A neutral missing Ge atom (next to 4 Sn) in ordered Sn0.375Ge0.625 in P-4m2, tetragonal (supercell of 32 atoms, under tin-rich conditions) was studied in r²SCAN, where its defect formation energy equals 1.94 eV.
Ga substituting for Zr in 1T-ZrTe2 in P-3m1 (25% Ga) was studied in rev-vdW-DF2, where its electronic DOS in a window of about ±0.4 eV centered on the Fermi energy equals 0.451 states/eV per atom.
Within EAM (force field), the Ta2WMo8(001) surface in C2/m, monoclinic (13.6 Å thick) is found to have a surface energy σ of 2.64 J/m2.
W2Ru2Cu3Ni in Fmmm, orthorhombic was studied in PBEsol, where its B0 equals 258 GPa.
Within SOGGA, Hf2Ag7Au in Amm2, orthorhombic is found to have an electronic DOS in a window of about ±0.4 eV centered on the Fermi energy of 0.503 states/eV per atom and a ΔE_mix vs. I4/mmm HfAu4 and I4/mmm HfAg4 of 15.26 meV atom⁻¹.
Within HISS, the SrYPt2P2(11-20) surface in P-3m1, trigonal (8.2 Å thick) is found to have a calculated band gap of 0.00 eV.
ordered In0.8Al0.2As0.6Sb0.4 in R3m, rhombohedral was studied in PET-OMat-S (machine-learned potential), where its isotropic shear modulus μ (Hill approximation) equals 21.65 GPa, its Young's modulus (Voigt–Reuss–Hill average) equals 55.93 GPa, its C11 equals 75.97 GPa, its C12 equals 29.44 GPa, its C13 equals 26.41 GPa and its C33 equals 86.29 GPa.
Al-site Ge in InGa4AlSb6 in Pm, monoclinic (1 out of 4) was studied in r2SCAN+SOC (remark: doubtful: it includes the strain energy of another functional's geometry), where its ΔE_sub equals 1.19 eV.
AcCuF6 in R-3m, rhombohedral was studied in vdW-DF2, where its average electron effective mass equals 1.33 m₀.
the holmium antimonide(110) surface in Fm-3m, cubic (4.3 Å thick) was studied in LDA, where its net spin moment equals 1.92 μB/atom.
ZrTiS2Se2 in Cm was studied in vdW-DF-C09 (remark: doubtful: it includes the strain energy of another functional's geometry), where its ΔE_mix vs. P63mc ZrSSe and P63mc TiSSe equals 17.84 meV atom⁻¹.
Within PBEsol, the MgCu2SiSe3Te(010) surface in Cm, monoclinic (8.2 Å thick) is found to have a surface energy σ of 0.51 J/m2.
N-site C in Ga4NAs2Sb in I-4, tetragonal (1 out of 4) was studied in SevenNet-0+D3(BJ) (machine-learned potential), where its ΔE_sub equals 1.12 eV.
A 2D sheet of BiAsSe3 in R3m, rhombohedral (layer count 3) was studied in r²SCAN, where its valence band maximum below the vacuum level equals 5.66 eV.
Within r²SCAN, the (110) surface of Pd5Ag3 in Fmmm (11.4 Å film) is found to have a surface energy σ of 1.28 J/m2.
the Sc4PtNi3(11-20) surface in R-3m, rhombohedral (8.9 Å thick) was studied in r2SCAN+rVV10 (remark: doubtful), where its electronic DOS in a window of about ±0.2 eV centered on the Fermi energy equals 0.530 states/eV per atom.
Within LDA, the (010) surface of Ca3Zn2Si4 in C2/m (4.1 Å film) is found to have an electronic DOS in a window of about ±0.2 eV centered on the Fermi energy of 0.629 states/eV per atom.
Within HSE06, Zn-site Cu in RbZnInAs2 in C2/m, monoclinic (1 out of 6) is found to have a calculated largest energy gap near the Fermi level of 0.792 eV and a calculated ε(lowest unoccupied) − ε(highest occupied) of 0.000 eV.
Ti5Ni3 in P4/mmm, tetragonal was studied in SevenNet-0 (machine-learned potential), where its B0 equals 146 GPa.
Within GAM, the LaPtAuAl2(100) surface in P4/nmm, tetragonal (4.4 Å thick) is found to have an electronic DOS in a window of about ±0.2 eV centered on the Fermi energy of 0.614 states/eV per atom.
A neutral Al vacancy (site 4 of 5) in Ga2Al5As4Sb3 in R3m (42-atom cell) was studied in PBEsol (remark: doubtful: it relaxed to a cell whose proportions differ from the given one's by over 8%), where its M_tot per cell equals 0.558 μ_B and its largest single-site spin moment (m_max) equals 0.081 μ_B.
Pt3Cu4 in R3, rhombohedral was studied in PBEsol, where its B0 equals 214 GPa.
Within optB86b-vdW, a 2D sheet of HfZrPtSe6 in Cm, monoclinic (layer count 2) is found to have a calculated band gap of 0.65 eV.
A neutral missing Pt atom (11-fold site) in Pt5AgSi in P4/mmm, tetragonal (28-atom supercell, referenced to the pure elements) was studied in PET-OMAD-S (machine-learned potential), where its defect formation energy equals 1.50 eV.
the Cu3Au-type TiPt3(311) surface (5.9 Å thick) was studied in r2SCAN+SOC, where its workfunction equals 4.84 eV. When TiPt3 (Pm-3m) is measured, the work function is 5.02 eV (single crystal, (111) face, ultraviolet photoelectron spectroscopy).
V3Pd6Cu2Ag in Cmmm, orthorhombic was studied in BEEF-vdW, where its formation enthalpy equals -0.14 eV/atom.
Within vdW-DF3-opt1, the (010) surface of Sr2Zn3O5 in Immm (8.4 Å film) (remark: doubtful: it includes the strain energy of another functional's geometry) is found to have a surface energy σ of 0.84 J/m2.
Mo substituting for Cr in Ta3CrC4 in P4/mmm (1 in 4) was studied in SevenNet-l3i5 (machine-learned potential), where its ΔE_sub equals -0.76 eV.
Within PBEsol, Cd-site Cu in Pb3CdSSe3 in P1, triclinic (1 out of 4) is found to have a calculated largest energy gap near the Fermi level of 0.533 eV and a calculated ε(lowest unoccupied) − ε(highest occupied) of 0.000 eV.
A neutral missing O atom (next to 2 Ti) in Sr3TaTi2O9 in P-3m1, trigonal (30-site supercell) was studied in PBEsol, where its electronic DOS in a window of about ±0.4 eV centered on the Fermi energy equals 0.312 states/eV per atom.
the cobalt distannide(100) surface in I4/mcm, tetragonal (9.4 Å thick) was studied in HSE06, where its electronic DOS in a window of about ±0.2 eV centered on the Fermi energy equals 0.470 states/eV per atom.
Within r²SCAN, the YAg2Al(110) surface in Fm-3m, cubic (9.5 Å thick) is found to have an electronic DOS in a window of about ±0.2 eV centered on the Fermi energy of 0.518 states/eV per atom.